Simulation summary

## CrPaF₇ (Imma)
r2SCAN+U results
average volume per atom: 18 Å³ per atom

## Zr₂CoP (P2₁/m), without spin polarization
r2SCAN results
average volume per atom: 17 Å³ per atom

## TiTcO₄ (I4₁md)
r2SCAN+U results
average volume per atom: 11 Å³ per atom

## HClO₃ (P1)
r2SCAN+D4 results
average volume per atom: 14 Å³ per atom

## Mo4CrGeB2 (I4/mcm)
r2SCAN results
average volume per atom: 12 Å³ per atom

## Ti2FeCoSb2 (I-42d)
PBE results
average volume per atom: 17 Å³ per atom

## FeRh₃ (Pm3̄m)
r2SCAN results
average volume per atom: 13 Å³ per atom

## CaMgNi₆C₂ (P4/mmm)
PBE results
average volume per atom: 12 Å³ per atom

## La2Au (Pnma)
r2SCAN results
average volume per atom: 31 Å³ per atom

## LuFeO₃ (Fddd)
r2SCAN+U results
average volume per atom: 13 Å³ per atom
measured: LuFeO3 (Pnma): volume = 10.94 Å³/atom (diffraction)

## BaPbP₂S₆ (P2₁)
r2SCAN+rVV10 results
average volume per atom: 24 Å³ per atom

## K₂Sr(O₂)₂ (I4̄2d)
r2SCAN results
average volume per atom: 18 Å³ per atom

## Na₂LiCuF₆ (Fm3̄m)
r2SCAN results
average volume per atom: 11 Å³ per atom

## Cs₃TaS₄ (Cmc2₁)
PBE results
average volume per atom: 39 Å³ per atom
measured: Cs3TaS4 (Pnma): volume = 35.46 Å³/atom (153 K, diffraction)

## MgMn6Ga2Sn4 (Amm2)
r2SCAN results
average volume per atom: 18 Å³ per atom

## Pb3SiO5 (P21)
PBE results
average volume per atom: 17 Å³ per atom

## CsLuMgO3 (Cmcm)
r2SCAN+rVV10 results
average volume per atom: 16 Å³ per atom

## KCuNiF₆ (P4/nmm)
r2SCAN results
average volume per atom: 13 Å³ per atom

## Ba₃Ir₄Sn₄ (I4̄3m)
PBE results
average volume per atom: 26 Å³ per atom

## Rb2MnI6 (I4/m)
r2SCAN+rVV10 results
average volume per atom: 38 Å³ per atom

## inverse Heusler Mn₂CoSb
PBE results
average volume per atom: 13 Å³ per atom

## Ba3MnO4 (P-1)
r2SCAN+U results
average volume per atom: 19 Å³ per atom

## Th₂Rh₃Si₅ (Ibam)
PBE results
average volume per atom: 17 Å³ per atom

## scheelite-type RbRuO₄
r2SCAN results
average volume per atom: 19 Å³ per atom